We ran PBE on ordered Mg0.25Zn0.75S (space group No. 221) and found that its cell volume per atom is 17 Å3/atom.

We ran PET-OMat-S (machine-learned potential) on WTa2N3 (space group No. 187) and found that its cell volume per atom is 11 Å3/atom.

When In2Ge2O5 (space group No. 164) is calculated with rVV10, the cell volume per atom is 14 Å3/atom.

We ran MACE-MPA-0 (machine-learned potential) on Ga6PNAs3Sb (space group Cm) (-0.5% biaxial strain in the (010) plane) and found that its cell volume per atom is 22 Å3/atom.

When Zr5AuSn3 (space group No. 193) is calculated with r2SCAN, the cell volume per atom is 22 Å3/atom.

When NiCo3Si8 (space group No. 65) is calculated with PET-OMat-S (machine-learned potential), the cell volume per atom is 13 Å3/atom.

We ran SCAN on B2 ScCd (space group Pm-3m) and found that its cell volume per atom is 21 Å3/atom.

When CsMnI3 (space group No. 194) is calculated with CHGNet 0.3.0 (machine-learned potential), the cell volume per atom is 42 Å3/atom. As measured, it has a volume of 40.42 Å³/atom (diffraction).

When TlGaBiI (space group No. 186) is calculated with PBEsol, the cell volume per atom is 37 Å3/atom.

We ran PBE on ErTaO4 (space group No. 119) and found that its cell volume per atom is 15 Å3/atom. In experiments on ErTaO4 (P2/c), the volume is 12.17 Å³/atom (diffraction).

We ran PBEsol+D3(BJ) on ordered Ga0.5Al0.5P (space group No. 115) and found that its cell volume per atom is 20 Å3/atom.

When CeLaTa2Se2 (space group No. 99) is calculated with PBE, the cell volume per atom is 26 Å3/atom.

When HfNbAlC (space group No. 164) (+1.5% uniaxial strain along [0001]) is calculated with PET-MAD-S 1.6 (machine-learned potential), the cell volume per atom is 16 Å3/atom.

When ordered NiGe0.25Si0.75 (space group No. 146) (+1.5% biaxial strain in the (10-10) plane) is calculated with PBE, the cell volume per atom is 12 Å3/atom.

We ran PW91 on Mg2ScV (space group No. 47) (no spin) and found that its cell volume per atom is 20 Å3/atom.

We ran LDA on La2LuAlO6 (space group No. 12) and found that its cell volume per atom is 12 Å3/atom.

When ZnPbSSe (space group No. 160) is calculated with SevenNet-0 (machine-learned potential) (remark: doubtful: it relaxed to a cell whose proportions differ from the given one's by over 8%), the cell volume per atom is 26 Å3/atom.

When CsKMnF6 (space group Cmcm) is calculated with PBE+U, the cell volume per atom is 18 Å3/atom.

We ran SevenNet-l3i5 (machine-learned potential) on La2PbZrO6 (space group No. 148) and found that its cell volume per atom is 17 Å3/atom.

When PbHgS2 (space group No. 166) (at 1 GPa) is calculated with MACE-MPA-0 (machine-learned potential), the cell volume per atom is 24 Å3/atom.

When GeSi3O8 (space group Immm) (at 2 GPa) is calculated with MACE-MPA-0 (machine-learned potential), the cell volume per atom is 8 Å3/atom.

When CdSe (space group No. 194) is calculated with PBE, the cell volume per atom is 24 Å3/atom. In experiments on CdSe (P63mc), the volume is 28.05 Å³/atom (diffraction).

We ran PBEsol on ordered Sn0.125Si0.875 (space group No. 156) (-2% biaxial strain in the (0001) plane) and found that its cell volume per atom is 21 Å3/atom.

We ran PET-OMat-S (machine-learned potential) on CuPd2AuSn2 (space group No. 164) (at 5 GPa) and found that its cell volume per atom is 17 Å3/atom.

We ran PBE on CoSi (space group No. 225) and found that its cell volume per atom is 13 Å3/atom.

We ran PET-MAD-S 1.6 (machine-learned potential) on Ag9InSnBi (space group P3m1) and found that its cell volume per atom is 19 Å3/atom.

We ran PET-OMAD-S (machine-learned potential) on ferroelectric LiNbO3 (space group No. 161) (+0.8% biaxial strain in the (10-10) plane) and found that its cell volume per atom is 11 Å3/atom. In experiments on unstrained LiNbO3 (R3c), the volume is 10.61 Å³/atom (293 K, diffraction).

When ordered InP0.4As0.6 (space group No. 44) is calculated with r2SCAN, the cell volume per atom is 27 Å3/atom.

When ordered In0.5Ga0.5As0.5Sb0.5 (space group No. 25) is calculated with PBEsol, the cell volume per atom is 28 Å3/atom.

When WHfC2 (space group No. 187) is calculated with PET-OMat-S (machine-learned potential), the cell volume per atom is 13 Å3/atom.

When Ga2Al2SnO8 (space group No. 12) (+1% uniaxial strain along [001]) is calculated with PET-OMAD-S (machine-learned potential), the cell volume per atom is 11 Å3/atom.

When Pb3ZrTi2O9 (space group No. 35) (+1.2% uniaxial strain along [010]) is calculated with MACE-MPA-0 (machine-learned potential), the cell volume per atom is 15 Å3/atom.